Calculated properties

| formula | space group | system | functional | remark | result | measured |
|---|---|---|---|---|---|---|
| monoclinic BaCaBiTaO6 | Cm, No. 8 | using the BaSrBiTaO6 cell parameters | GW (G₀W₀@HSE06) | - | calculated smallest direct gap 4.390 eV | - |
| rhombohedral NaSbSe2 | R3m, No. 160 | - | PBEsol | - | V/N 25.6 A^3/atom | - |
| Cd2Zn4SeS5 | P1 | - | HSE06 | - | calculated smallest direct gap 2.646 eV | - |
| Co4ZrTaSi4 | Cmmm | - | r2SCAN | - | V/N 12.8 A^3/atom | - |
| monoclinic MgHg2ZnTeS3 | Cm, No. 8 | - | HSE06 | - | maximum zone-centre phonon frequency ω_max of the modelled cell 330.7 cm-1; ΔH_mix relative to MgHg2ZnS4 (I-42m) and MgHg2ZnTe4 (I-42m) 25.29 meV atom⁻¹ | - |
| tetragonal NbCu4 | I4/m, No. 87 | - | PBEsol | without LO-TO splitting | highest Γ-point phonon frequency 249 cm-1 | - |
| monoclinic C6Br4O6Ru2 | C2/m, No. 12 | - | rVV10 | - | calculated electronic band gap 2.04 eV | - |
| tetragonal Mo3RhPt2 | P4/mmm, No. 123 | - | PBEsol | - | ρ_calc 14.72 g/cm3; mean NN distance 2.699 angstrom; unit cell dimension a 2.699 angstrom; cell length c 12.09 angstrom; mean distance d_avg of the 12 nearest atoms from the Mo site 2.750 angstrom | - |
| trigonal CaMn2P2 | P-3m1, No. 164 | +1.5% uniaxial deformation along [0001], cell otherwise fixed | PBEsol | - | lowest optical-branch frequency at the BZ center (negative for an imaginary mode) 153.4 cm-1 | - |
| wurtzite-kesterite Ag2ZnSnS4 | - | (001) in-plane biaxial strain of +0.75% | HSE06 | - | calculated electronic band gap 1.82 eV | - |
| CaZrN2 | R-3m | at 1.5 GPa | r2SCAN | - | (V − V0)/V0 -0.841 % | - |
| rhombohedral BaSrRhGe | R3m, No. 160 | - | r2SCAN+SOC | - | V/N 35.3 A^3/atom | - |
| rhombohedral MgHgZn3S5 | R3m, No. 160 | - | MACE-MPA-0 (machine-learned potential) | - | V/N 22.1 A^3/atom | - |
| hexagonal TiNbSiC | P-6m2, No. 187 | - | PBEsol | - | incompressibility 199 GPa | - |
| tetragonal ordered Mg0.5Zn0.5Se | P-4m2, No. 115 | - | PBEsol | - | lowest optical-branch frequency at the BZ center (negative for an imaginary mode) 70.06 cm-1; isotropic average of the lattice thermal conductivity tensor at 300 K 12.59 W/m·K; basal-plane (⊥ c) lattice thermal conductivity at T = 300 K 13.31 W/m·K; phonon thermal conductivity along the c-axis at 300 K 11.15 W/m·K; directionally averaged lattice thermal conductivity at 300 K without isotope scattering 13.20 W/m·K | - |
| zinc-blende CdSe | F-43m, No. 216 | (110) in-plane biaxial strain of +2.4% | r2SCAN | - | V/N 29.6 A^3/atom | unstrained CdSe (P63mc): volume 28.05 Å³/atom (diffraction) |
| Y2RuNi | P4/mmm | - | MS-B86bl | - | DOS within ~0.2 eV of EF 0.447 states/eV per atom | - |
| monoclinic ordered HfTe0.5Se0.5 | Pc, No. 7 | - | HSE06 | - | enthalpy of formation -1.00 eV atom⁻¹ | - |
| tetragonal Cd2GeSiAs4 | I-4, No. 82 | - | DD-r2SCANH | - | calculated electronic band gap 0.94 eV | - |
| tetragonal Fr2MoOI5 | I4mm, No. 107 | -4.5% uniaxial deformation along [110], cell otherwise fixed | HSE06 | not the ground state; without LO-TO splitting | highest Γ-point phonon frequency 1024 cm-1 | - |
| tetragonal Bi2O2ClBr | P4mm, No. 99 | - | PBEsol | - | ρ_calc 7.962 g/cm3; mean NN distance 2.579 angstrom; unit cell dimension a 3.894 angstrom; cell length c 7.776 angstrom; mean distance d_avg of the 4 nearest atoms from the Bi site 2.319 angstrom | - |
| tetragonal VGeSb | I4mm, No. 107 | - | PET-OMAD-S (machine-learned potential) | - | incompressibility 114 GPa | - |
| monoclinic RbAgTl2BrCl3 | Pm, No. 6 | - | PBEsol | - | V/N 31.6 A^3/atom | - |
| monoclinic ordered Pt3Si0.5Ge1.5 | C2/m, No. 12 | -0.8% uniaxial deformation along [100] | PBEsol | - | calculated electronic band gap 0.00 eV | - |
| MgYZn2Pb | I-4m2 | - | HSE06 | - | elastic stiffness coefficient c33 117.5 GPa; elastic stiffness coefficient c44 36.32 GPa; Poisson's ratio (Voigt–Reuss–Hill average) 0.257; polycrystalline P-wave velocity 3.941 km s⁻¹; polycrystalline transverse sound velocity 2.254 km s⁻¹; θD from elastic constants 266.5 K | - |
| Ba2SrLa4O9 | R3 | - | AM05 | doubtful: it includes the strain energy of another functional's geometry | ΔH_mix relative to Ba3La4O9 (R3) and Sr3La4O9 (R3) -0.798 meV atom⁻¹ | - |
| CaSiPAs | I212121 | - | r2SCAN | - | enthalpy of formation -0.74 eV atom⁻¹ | - |
| AlTe | R-3m | - | r2SCANh | - | calculated electronic band gap 1.70 eV | - |
| tetragonal BaGaAlSe4 | P4/nbm, No. 125 | - | optB88-vdW | - | enthalpy of formation -1.27 eV atom⁻¹ | - |
| tetragonal Ti2Pt2GaSb | I-42d, No. 122 | - | r2SCAN | - | enthalpy of formation -0.96 eV atom⁻¹ | - |
| HfMoN2 | Pmma | - | r2SCAN+SOC | - | enthalpy of formation -1.13 eV atom⁻¹ | - |
| KBiF4 | I41/amd | - | HSE12s | - | V/N 16.2 A^3/atom | - |